rhombohedral LaAlO3 (R-3c): calculated and measured properties

Band gap: calculated: MN15-L 4.32 eV; GW (G0W0 from PBE) 5.83 eV; PBE0 6.26 eV; GW (G0W0 from r2SCAN) 6.03 eV; MGGAC 4.68 eV; GW (G0W0 from HSE06) 5.69 eV; mBJ 4.54 eV; PBEsol 3.95 eV; PBE 4.04 eV; HSE06 5.33 eV; RPBE 4.08 eV; r2SCAN 4.40 eV; M06-SX 5.75 eV; GW (G0W0 from PBEsol) 5.72 eV | expt.: 5.6 eV (single crystal, optical measurement); 5.5 eV (rhombohedral perovskite, single crystal, 300 K, VUV optical absorption)
Bulk modulus: calculated: vdW-DF-cx 194 GPa; rVV10 183 GPa; HSE06 200 GPa; optB88-vdW 192 GPa; SevenNet-0 (machine-learned potential) 172.9 GPa; r2SCAN 201 GPa; r2SCAN0 212 GPa; PBE0 201 GPa; r2SCAN+D3 205 GPa; PET-MAD, Reuss's bound at 300 K, on a structure that the potential relaxed and DFT didn't 173 GPa; optB86b-vdW 192 GPa; PBEsol 195.5 GPa; PBE 180.4 GPa; HSEsol 211 GPa | expt.: 177 GPa (rhombohedral perovskite, XRD); 190 GPa
Static dielectric constant: calculated: r2SCAN0 24.9; r2SCAN+D4 26.23; HSE06 26.2; PBE 29.4; r2SCANh 25.9; r2SCAN 26.89; PBEsol 26.72; r2SCAN+D3(BJ)-ATM 26.15; LDA 25.26; r2SCAN+D3(BJ) 25.86; SG4 27.1 | expt.: 24 (single crystal, 300 K, at 10 GHz)